- Zr3Ir2RhGa3 (space group P-62m), (10-10) surface, 18.6 Å film: r²SCAN theoretical bandgap 0.0 eV
- CuGeTi (space group P6_3mc, no. 186), (11-20) surface plane, 8.1 Å film: r2SCAN+SOC theoretical bandgap 0.0 eV
- Ba2CrMnO14P4 (space group P1, no. 1): HSE theoretical bandgap 4.2 eV
- CrHf2Ir (space group P4/mmm, no. 123): GGA-PBEsol theoretical bandgap 0.0 eV
- NbSiC2 (space group Pmn21), (100) surface, 9.5 Å film: HSE theoretical bandgap 0.0 eV
- Al8Cr (space group I4/mmm, no. 139), (001) surface plane, 5.9 Å film: r²SCAN theoretical bandgap 0.0 eV
- AlO6ScY2 (space group R-3, no. 148), (11-20) surface plane, 5.5 Å film: GGA-PBEsol theoretical bandgap 3.7 eV
- La2ScZn (space group P4mm), (110) surface, 5.0 Å film: r2SCAN+SOC theoretical bandgap 0.0 eV
- FGaS (space group P3m1, no. 156), atomically thin sheet, 1 layer: HSE06+D3(BJ) theoretical bandgap 4.8 eV
- ordered Zr0.5Ti0.5O2 (space group I4_1md, no. 109), (110) surface plane, 4.7 Å film: HSEsol theoretical bandgap 5.4 eV [expt.: bulk Zr0.5Ti0.5O2 (alloy, Pbcn): band gap = 3.65 eV (diffuse reflectance at room temperature)]
- Sc2Te4Y, thin (001)-oriented layer, about 13 Å thick (on the ordered crystal's own axes): v2-sregTM theoretical bandgap 0.0 eV
- HfInSe2 (space group R3m, no. 160), (11-20) surface plane, 3.6 Å film: LDA theoretical bandgap 0.0 eV
- K2PtSb2 (space group Cmcm), (100) surface, 10.3 Å film: LDA (remark: doubtful: the cells may differ in a second way, such as a distortion that only some of them made, so their differences needn't come from the stated change) theoretical bandgap 0.0 eV
- La3Pt4Ge2 (space group C2/m), (010) surface, 8.6 Å film: HSE theoretical bandgap 0.0 eV
- ilmenite-type ZnSiO3 (space group R-3), (11-20) surface, 4.8 Å film: HISS theoretical bandgap 5.6 eV
- O3-CoO2, atomically thin sheet, 1 layer: PBEsol+SOC theoretical bandgap 0.0 eV
- BiISe (space group Pnma, no. 62), (010) surface plane, 8.5 Å film: GGA-PBEsol theoretical bandgap 1.7 eV [expt.: bulk BiISe (Pnma): optical gap = 1.28 eV (optical absorption)]
- BaIrGa2 (space group P63/mmc), (10-10) surface, 11.1 Å film: vdW-DF-cx theoretical bandgap 0.0 eV
- ordered Mg0.2Zn0.8Se0.8Te0.2 (space group Cm, no. 8): mBEEF theoretical bandgap 1.9 eV
- GaPdRuZn (space group F-43m, no. 216), (110) surface plane, 6.4 Å film: GGA-PBEsol theoretical bandgap 0.0 eV
- Co3Si2 (space group P-3m1, no. 164), (0001) surface plane, 9.3 Å film: HISS theoretical bandgap 0.0 eV
- In6P5As (space group C2), (100) surface, 12.5 Å film: HISS theoretical bandgap 2.0 eV
- Ni5Pt2 (space group C2/m, no. 12), (001) surface plane, 17.0 Å film: HSE theoretical bandgap 0.0 eV
- SeTeTlY (space group P-6m2, no. 187), (11-20) surface plane, 6.3 Å film: HSE theoretical bandgap 2.0 eV
- TiV3 (space group Cmcm, no. 63), (001) surface plane, 6.3 Å film: HSE theoretical bandgap 0.0 eV
- Br6CaPb2 (space group C2/m, no. 12): LDA theoretical bandgap 3.1 eV
- GaAl5 (space group P-6m2), (11-20) surface, 5.7 Å film: HSE theoretical bandgap 0.0 eV
- LaNiP2V (space group I-4m2, no. 119): GGA-PBEsol theoretical bandgap 0.0 eV
- HgS (space group Pmn21), (100) surface, 3.8 Å film: HSE theoretical bandgap 1.8 eV [expt.: bulk HgS (α (trigonal)): band gap = 2.0 eV]
- Br5ClLiRbSn (space group P1, no. 1): r2SCAN50 theoretical bandgap 5.9 eV
- La4Mg3Sc, thin (110)-oriented layer, about 11 Å thick: HSE03 theoretical bandgap 0.0 eV
- ordered ZrTe1.5Se0.5 (space group Cm, no. 8): r²SCAN theoretical bandgap 0.0 eV